Computed values

Ga$_3$AlN$_4$ (I-42m), biaxially strained by +2.4% in the (001) plane, cell otherwise fixed by TASK -> computed electronic band gap 3.15 eV [expt.: Ga3AlN4 (alloy, P63mc): band gap 3.95 eV (film, 106 nm, 300 K, spectroscopic ellipsometry)]